{"compound": "alpha-N4Si3", "method": "DFT (LDA)", "directional harmonic mean hole mass ⟨1/mh*⟩⁻¹ [mₑ]": 1.348}
{"compound": "hexagonal LaPtSb", "space_group": "P-6m2", "method": "WC", "DOS near EF (about ±0.2 eV) [states/eV per atom]": 0.446, "mean Fermi velocity ⟨vF⟩ [10⁵ m/s]": 3.769}
{"compound": "rhombohedral C3Li2Sn2", "space_group": "R3m", "system": "-0.8% equibiaxial strain in (0001)", "method": "DFT-PBEsol", "cell length a [Å]": 3.465, "length of lattice vector c [Å]": 27.68, "D_calc [g cm⁻³]": 4.975, "mean nearest-neighbour distance [Å]": 2.157, "distance from lithium to the closest atom in its first coordination shell [Å]": 2.155, "longest Li bond length in the first coordination shell [Å]": 2.426}
{"compound": "monoclinic Mo2NbZr", "space_group": "P2/m", "method": "PBE+U", "DOS near EF (about ±0.2 eV) [states/eV per atom]": 1.068}
{"compound": "Rb2PtF6", "space_group": "P-3m1", "system": "on the lattice of K2PtF6", "method": "DFT-HSE06", "calculated minimum direct band gap [eV]": 4.794}
{"compound": "SrPbTi2O6", "space_group": "Pmm2", "system": "at 16 GPa", "method": "optB88-vdW", "remark": "doubtful", "conduction-band effective mass [mₑ]": 0.62}
{"compound": "rhombohedral Fe4PbSi3", "space_group": "R3", "method": "revTPSS", "net magnetic moment μ [Bohr magnetons per atom]": 0.52}
{"compound": "MgLa2TiO6", "space_group": "P21/c", "method": "DFT-HSE06", "calculated band gap [eV]": 4.88}
{"compound": "tetragonal Bi5GaIn4", "space_group": "I-4m2", "method": "DFT-PBE", "D_calc [g cm⁻³]": 6.721, "mean nearest-neighbour distance [Å]": 2.922, "cell length a [Å]": 4.800, "length of lattice vector c [Å]": 33.75, "mean bond length between the Bi site and its 4 nearest neighbours [Å]": 2.935}
{"compound": "tetragonal HfO4Ti", "space_group": "I-4m2", "system": "under uniaxial strain of +1% in the [001] direction", "method": "DFT-PBEsol", "cell volume per atom [Å³ per atom]": 12.6}
{"compound": "monoclinic CNbTa", "space_group": "P2/m", "method": "DFT (LDA)", "cell length a [Å]": 4.910, "lattice parameter b [Å]": 3.090, "length of lattice vector c [Å]": 5.350, "D_calc [g cm⁻³]": 11.70, "mean nearest-neighbour distance [Å]": 2.169, "conventional unit cell angle β [°]": 90.11}
{"compound": "CoNi3GeSi3", "space_group": "Pm", "method": "MACE-MPA-0 (machine-learned potential)", "Voigt–Reuss–Hill shear modulus [GPa]": 75.45, "VRH-averaged elastic modulus E [GPa]": 196.3}
{"compound": "triclinic O2Si", "space_group": "P1", "method": "DFT-PBEsol", "conduction-band effective mass [mₑ]": 0.58, "experiment": "O2Si (amorphous): electron mass 0.5 m_e (film, tunnelling effective mass, thermally grown thin oxide, Fowler-Nordheim tunnelling)"}
{"compound": "Fe6PtAg", "space_group": "P4/mmm", "method": "DFT-r2SCAN", "DOS near EF (about ±0.2 eV) [states/eV per atom]": 0.958, "spin polarisation of the electronic states near the Fermi level [%]": -73.22, "largest local magnetic moment (spin contribution) [μ_B]": 2.965}
{"compound": "orthorhombic O4TlV2", "space_group": "Pnma", "method": "DFT-r2SCAN", "largest local magnetic moment (spin contribution) [μ_B]": 1.870}
{"compound": "hexagonal GaRu2", "space_group": "P6_3/mmc", "system": "at the lattice parameters of Ni2Ga", "method": "DFT (LDA)", "DOS near EF (about ±0.2 eV) [states/eV per atom]": 1.198}
{"compound": "trigonal MgO3Zn2", "space_group": "P-3m1", "system": "at 3 gigapascals", "method": "DFT-PBE", "relative change in volume ΔV/V0 [%]": -1.778}
{"compound": "trigonal SSeSi", "space_group": "P3m1", "method": "DFT (LDA)", "remark": "doubtful: it includes the strain energy of another functional's geometry", "enthalpy of formation [eV/atom]": -0.53}
{"compound": "AlBAs2", "space_group": "P-4m2", "method": "r2SCAN0", "calculated minimum direct band gap [eV]": 2.230}
{"compound": "orthorhombic MoSi4Ti3", "space_group": "Pmmm", "method": "DFT-r2SCAN", "enthalpy of formation [eV/atom]": -0.42}
{"compound": "Fe3Co2Pt", "space_group": "P4/mmm", "method": "DFT-PBEsol", "cell volume per atom [Å³ per atom]": 11.8}
{"compound": "MoS4Se2W2", "system": "two-dimensional crystal", "method": "DFT-PBEsol", "remark": "doubtful", "E_vac − E_VBM [eV]": 5.87}
{"compound": "orthorhombic NbSi2Ti", "space_group": "Pmm2", "method": "DFT-PBEsol", "enthalpy of formation [eV/atom]": -0.52}
{"compound": "tetragonal C2TaZr", "space_group": "P4/mmm", "method": "DFT-r2SCAN", "ΘD (elastic) [K]": 643.7}
{"compound": "trigonal Hf2N6TaZr3", "space_group": "P3m1", "system": "-1.5% equibiaxial strain in (0001)", "method": "DFT-PBE", "cell volume per atom [Å³ per atom]": 11.5}
{"compound": "Ge2NCl", "system": "sheet, +2% biaxial strain in its plane", "method": "DFT (LDA)", "EA [eV]": 4.24}
{"compound": "hexagonal Se4TaW", "space_group": "P-6m2", "system": "under uniaxial strain of +0.75% in the [11-20] direction", "method": "PBE+D3(BJ)", "calculated band gap [eV]": 0.00}
{"compound": "rhombohedral Bi", "space_group": "R-3m", "method": "DFT-PBEsol", "cell volume per atom [Å³ per atom]": 34.4, "experiment": "volume 34.99 Å³/atom (4 K, diffraction)"}
{"compound": "monoclinic GeNiPd3Si3", "space_group": "Pm", "method": "SevenNet-l3i5 (machine-learned potential)", "cell volume per atom [Å³ per atom]": 14.7}
{"compound": "tetragonal FeLi2Te2", "space_group": "P-4m2", "system": "AFM, alternating (001) planes", "method": "DFT-r2SCAN", "largest local magnetic moment (spin contribution) [μ_B]": 3.466}
{"compound": "c-BN", "system": "under biaxial strain of -2.4% in the (001) plane, other dimensions fixed", "method": "DFT-PBE", "frequency of the lowest Γ-point optical mode (negative values denote imaginary frequencies) [cm-1]": 1081, "average high-frequency dielectric constant": 4.563, "experiment": "unstrained BN (cubic, F-43m): electronic permittivity 4.5 (300 K)"}
{"compound": "AgPd2AuSb2", "space_group": "P3m1", "method": "MACE-MPA-0 (machine-learned potential)", "enthalpy of formation [eV/atom]": -0.16}